DFT results

crystal, space group, system, functional, remark, result, experimental value
HfMgO4Zn, Cm, -, DFT-PBEsol, -, 50th-percentile optical transition energy 8.751 eV, -
MnFe3PtNi, Pmm2, at 7.5 GPa, DFT-r2SCAN, doubtful, atomic volume 12.4 Å3/atom, -
bismuth oxyselenide (Bi2O2Se), I4/mmm, +2.25% shear strain between [001] and [100], DFT-HSE06, -, calculated Eg 1.14 eV, -
nickel titanate (NiTiO3), R32, -1.5% biaxial strain in the (0001) plane, DFT-HSE06, not the ground state, maximum local spin moment 1.692 μ_B, "unstrained NiTiO3 (R-3): ordered moment 2.25 μB (powder, for Ni, neutron diffraction)"
carbon diselenide (CSe2), P42/mnm, -, r2SCAN+D3(BJ), -, mass density 3.040 g/cm3; mean distance to the closest neighbouring atom 1.693 Å; first-shell ⟨d⟩ at the Se site 1.693 Å, -
Ag2CoMo, Cmcm, -, MACE-MPA-0 (machine-learned potential), -, ΔHf 0.51 eV/atom, -
calcium thioaluminate (CaAl2S4), I422, -0.8% uniaxial strain along [100], evGW0@r2SCAN, -, calculated minimum direct band gap 5.551 eV, "CaAl2S4 (Fddd): optical gap 4.83 eV (at 13 K, by optical absorption, on a single crystal)"
CoNiPd4, Amm2, -, DFT-r2SCAN, -, net magnetization 0.72 μ_B/atom, -